* sodium bismuth titanium oxide (NaBiTi2O6) (space group P4mm, no. 99), 8 GPa: GLLB-SC calculated band-gap energy 4.11 eV; vs experimental value: NaBiTi2O6 (alloy, R3c) at ambient pressure: band gap = 3.26 eV (diffuse reflectance)
* α-cristobalite SiO2: DFT-PBE calculated band-gap energy 6.00 eV; vs experimental value: SiO2 (phase not stated): band gap = 8.6 eV
* Nb6PtAl intermetallic (space group Pm-3, no. 200): DFT-PBE calculated band-gap energy 0.00 eV
* indium gallium telluride (InGaTe2) (space group I222, no. 23), +2.4% biaxial (001) strain at constant perpendicular cell length: DFT-PBEsol calculated band-gap energy 0.00 eV
* sodium magnesium arsenide (NaMgAs) (space group P4/nmm, no. 129), (001) plane strained biaxially by +2.4%: GLLB-SC calculated band-gap energy 2.54 eV
* Zn2TeS (space group P-4m2): DFT-HSE06 calculated band-gap energy 1.96 eV; vs experimental value: ZnS0.5Te0.5 (alloy): band gap = 2.36 eV
* CSi2N4 (space group P21/m, no. 11): DFT-r2SCAN calculated band-gap energy 2.42 eV
* indium gallium aluminum phosphide (InGaAlP3) (space group P3m1, no. 156), [1-100]–[0001] shear strain: +2.4%: GW (G₀W₀@LDA) calculated band-gap energy 1.60 eV
* SnSi3Ge4 (space group P3m1, no. 156), (0001) plane strained biaxially by +3.6%: DFT-PBEsol calculated band-gap energy 0.00 eV
* Al5P3As2 (space group R3m, no. 160): r²SCAN+D4 calculated band-gap energy 1.69 eV
* ZrGeSi2O8 (space group C2, no. 5), C2 ordering, 50% unlike pairs: DFT-PBEsol calculated band-gap energy 4.66 eV
* NbNi9Al2 intermetallic (space group P4/mmm, no. 123), ε_[100] = -0.75%, uniaxial: PW91 calculated band-gap energy 0.00 eV